DFT results

CCTO (calcium copper titanate) by DFT (r2SCAN) (remark: without LO-TO splitting) -> ω_max(Γ) 731 cm⁻¹; vs experiment: highest zone-centre phonon = 763.6 cm⁻¹ (powder, Raman scattering)
T-La2CuO4 (I4/mmm) by PBEsol+U (remark: without LO-TO splitting) -> ω_max(Γ) 703 cm⁻¹; vs experiment: La2CuO4 (Cmce): highest zone-centre phonon = 684 cm⁻¹ (10 K, infrared reflectance with Kramers-Kronig analysis)
cubic Ba2SrSeO6 (Fm-3m, No. 225) by DFT (r2SCAN) (remark: without LO-TO splitting) -> ω_max(Γ) 725 cm⁻¹
Bi2Se3 (P-3m1) by r²SCAN+rVV10 (remark: without LO-TO splitting) -> ω_max(Γ) 184 cm⁻¹; vs experiment: Bi2Se3 (R-3m): highest zone-centre phonon = 177.7 cm⁻¹ (4 K, Raman scattering)
trigonal Ba3MgIr2O9 (P-3m1, No. 164) by DFT (r2SCAN) (remark: without LO-TO splitting) -> ω_max(Γ) 736 cm⁻¹
MnSbS2Br (C2/m) by r²SCAN+rVV10 (remark: without LO-TO splitting) -> ω_max(Γ) 325 cm⁻¹
MnS2O6F2 (P-3) by r²SCAN+U+rVV10 (remark: without LO-TO splitting) -> ω_max(Γ) 1247 cm⁻¹
tetragonal CaSmCuO3Cl (P4/nmm, No. 129) by DFT (r2SCAN) (remark: without LO-TO splitting) -> ω_max(Γ) 574 cm⁻¹
Ruddlesden-Popper Sr2HfO4 (I4/mmm) by DFT (r2SCAN) (remark: without LO-TO splitting) -> ω_max(Γ) 615 cm⁻¹
orthorhombic Mg3Cr2O8 (C2221, No. 20) by r²SCAN+U (remark: without LO-TO splitting) -> ω_max(Γ) 877 cm⁻¹
A15 Mo3Pt by DFT (r2SCAN) (remark: without LO-TO splitting) -> ω_max(Γ) 232 cm⁻¹
SrAl2P2 (P63/mmc) by DFT (r2SCAN) (remark: without LO-TO splitting) -> ω_max(Γ) 442 cm⁻¹
tetragonal RbNbO(AsO4)Cl (P4/nmm, No. 129) by DFT (r2SCAN) (remark: without LO-TO splitting) -> ω_max(Γ) 988 cm⁻¹
FrClF4 (C2/c) by DFT (r2SCAN) (remark: without LO-TO splitting) -> ω_max(Γ) 565 cm⁻¹
monoclinic Mg5MnS6 (C2/m, No. 12) by DFT (r2SCAN) (remark: without LO-TO splitting) -> ω_max(Γ) 345 cm⁻¹
KRuO4 (I41/a) by DFT (r2SCAN) (remark: without LO-TO splitting) -> ω_max(Γ) 906 cm⁻¹